At the r2SCAN+D3(BJ) level, C20H8S2 (space group P2_1/c, monoclinic) shows a unit-cell edge length a of 9.614 angstrom, a unit cell dimension c of 17.06 angstrom, a volumetric mass density of 1.648 g/cm3, a mean NN distance of 1.251 angstrom, a β (conventional cell) of 116.1 degrees and a shortest center-to-vertex distance in the H coordination polyhedron of 1.082 angstrom. When it is measured, a = 9.659, b = 4.373 Å (single crystal, 173 K, single-crystal X-ray diffraction, on the paper's own axes).
At the r²SCAN level, intermetallic VAu (space group P4/mmm, tetragonal) (remark: doubtful) shows a mean NN distance of 2.724 angstrom, a unit-cell edge length a of 2.724 angstrom and a unit cell dimension c of 4.099 angstrom.
At the HSE06 level, MgIn2 (space group I4/mmm) shows an atomic volume of 24.4 Å3/atom.
According to SevenNet-l3i5 (machine-learned potential), GdNbSe4 (space group C2/c) has a lowest optical phonon frequency at Γ (imaginary shown as negative) of 52.70 cm-1.
According to HSE06, HgBe2Zn2STe4 (space group P1, triclinic) has a calculated smallest valence-to-conduction band gap at the same k-point of 2.435 eV.
At the RPA@r2SCAN level, the scandium titanium oxide Sc2TiO3 (space group P-3m1, trigonal) shows a formation energy of -2.86 eV per atom.
At the SevenNet-l3i5 (machine-learned potential) level, YAlCO (space group R-3m) shows a Voigt–Reuss–Hill shear modulus of 91.55 GPa, an E_VRH of 230.2 GPa, an elastic constant C11 of 280.5 GPa, an elastic constant C12 of 87.09 GPa, an elastic constant C13 of 103.7 GPa and an elastic constant C33 of 271.9 GPa.
According to MEAM (force field), intermetallic Pt5Cu7 (space group Cm, monoclinic) (+1.5% equibiaxial strain in (001)) has an atomic volume of 13.4 Å3/atom.
According to vdW-DF-cx, the potassium aluminum hydride K2AlH5 (space group P4/mmm, tetragonal) has a bulk modulus K of 22 GPa.
At the SCAN level, CsK2TlCl4 (space group P2/m) (+1.5% biaxial strain in the (010) plane) shows a hole effective mass (harmonic mean over directions) of 1.867 m_e, a median of the energy distribution of optical transitions of 9.406 eV, an elastic strain energy of 1.197 meV atom⁻¹ and an average in-plane stress (σxx + σyy)/2 (tensile > 0) of 0.444 GPa.
At the rev-vdW-DF2 level, SiSe2 (silicon diselenide) (space group Ibam, orthorhombic) (remark: doubtful: it relaxed to a cell whose proportions differ from the given one's by over 8%) shows an electron effective mass m* of 0.58 m_e.
At the AM05 level, Co3Al4 (space group I4/mmm) (remark: doubtful: it includes the strain energy of another functional's geometry) shows a formation energy of -0.32 eV per atom.
According to MACE-MPA-0 (machine-learned potential), Ba4TeSI2 (space group Imma, orthorhombic) has a formation energy of -1.70 eV per atom.
According to HSE06, the zirconium tin telluride ZrSnTe4 (space group Cmc2_1, orthorhombic) (at a pressure of 1.5 GPa) has a calculated bandgap of 0.51 eV.
At the GW (G₀W₀@HSE06) level, SnGeO4 (space group Cmmm, orthorhombic) (+1.2% equibiaxial strain in (100)) shows a calculated bandgap of 3.48 eV.
At the r²SCAN level, Cu4LiAl (space group C2/m) shows an electronic density of states near the Fermi level (within about 0.2 eV) of 0.279 states/eV per atom.